First-principles data

monoclinic La₂GeSiO₇ [Cm]
functional: SevenNet-0 (machine-learned potential)
ΔHf: -2.92 eV per atom

orthorhombic NiGe, -0.8% (010) biaxial strain
functional: PET-OMAD-S (machine-learned potential)
cell volume per atom: 13.0 Å³ per atom
experimental value: unstrained NiGe (Pnma): volume 13.40 Å³/atom (diffraction)

orthorhombic VWSi₄ [F222]
functional: MACE-MPA-0 (machine-learned potential)
wavenumber of the lowest-lying optical phonon at the Brillouin zone centre (negative if imaginary): 155.8 cm^-1

anatase-type ZrO₂
functional: HSE
computed E_gap: 5.60 eV
experimental value: ZrO2 (phase not stated): band gap 5.8 eV (gate oxide)